Compound  Space group  Case  Functional  Remark  Result  experiment
MgSi₂O₅  Cmcm, orthorhombic  -  LDA  -  calculated band gap Eg 4.24 eV  -
RbAgPtF₆  P312, trigonal  -  r2SCAN  -  polycrystalline shear modulus in the Voigt-Reuss-Hill approximation 6.49 GPa; VRH Young's modulus 17.87 GPa; elastic tensor component C11 46.46 GPa; elastic tensor component C12 38.03 GPa; elastic tensor component C13 18.51 GPa  -
Mn6SiC2F6  P-31m  -  rev-vdW-DF2  -  magnetization M 1.20 Bohr magnetons per atom  -
SrHOI  P6₃mc, hexagonal  -  r2SCAN  -  average electron effective mass 0.36 m_0  -
Nb2MoAu2  I4/mmm  -  HSE06  without LO-TO splitting  highest phonon wavenumber at q = 0 (without LO–TO splitting) 260 cm⁻¹  -
NiWO₄  P2/c, monoclinic  uniaxial strain ∥ [010]: +4.5%  PET-OMat-S (machine-learned potential)  -  volume 11.4 Å3/atom  unstrained NiWO4 (P2/c): volume = 10.65 Å³/atom (diffraction)
Sc₂Ge₂O₇  P4₃2₁2, tetragonal  -  PBEsol  -  volume 11.5 Å3/atom  -
Ba₄CuAgSi₆  Fmm2, orthorhombic  -  PBEsol  -  density of states N(E) averaged over approximately EF ± 0.4 eV 0.386 states/eV per atom; polycrystalline shear modulus in the Voigt-Reuss-Hill approximation 40.11 GPa; VRH Young's modulus 97.90 GPa; VRH Poisson's ratio 0.221; longitudinal sound velocity vl (polycrystalline) 4.765 km/s; S-wave velocity of the polycrystalline material 2.853 km/s  -
C₁₄H₂₄Ge₂  C2/m, monoclinic  under 1 GPa pressure  rVV10  doubtful: the cell isn't fully relaxed  calculated smallest direct gap 4.311 eV  -
Ti₃VCrN₅  R3m, rhombohedral  -  PBEsol  -  density of states N(E) averaged over approximately EF ± 0.2 eV 0.484 states/eV per atom; spin polarization ratio near the Fermi energy 1.98 %; maximum atom-resolved spin moment 1.901 Bohr magnetons  -
PdNiSn₂  P4mm, tetragonal  (001)-plane biaxial strain: +1.5%  r2SCAN  -  density of states N(E) averaged over approximately EF ± 0.2 eV 0.375 states/eV per atom; average vF 6.163 10⁵ m/s; strain energy 4.786 meV per atom; avg. in-plane stress (+ = tension) 2.788 GPa  -
BaLaNiSbO6  Cm  at 4 GPa  HSE06  -  cell parameter a 9.746 Å; b-axis length 5.634 Å; cell parameter along the c axis 5.676 Å; volumetric mass density 7.234 g/cm³; mean nearest-neighbour (NN) spacing 2.086 Å; min. Sb–1NN distance 1.958 Å  -
MgV₂O₅  Cmcm, orthorhombic  -  PBEsol+SOC  -  maximum atom-resolved spin moment 0.986 Bohr magnetons; largest absolute orbital contribution to an atom's magnetic moment 0.015 Bohr magnetons  -
Ag₅Cu₂Au  Amm2, orthorhombic  -  PBEsol  -  heat of formation 0.04 eV/atom  -
Hf₃Pd₄Si₄  Immm, orthorhombic  lattice fixed to that of Hf₃Ni₄Si₄  r2SCAN  -  mean nearest-neighbour (NN) spacing 2.406 Å; ⟨d⟩ from the Pd site to its 10 NNs 2.591 Å  -
La₃ScPt₄  P4/mmm, tetragonal  lattice fixed to that of Ca₃ScPt₄  HSE06  doubtful  density of states N(E) averaged over approximately EF ± 0.2 eV 0.567 states/eV per atom  -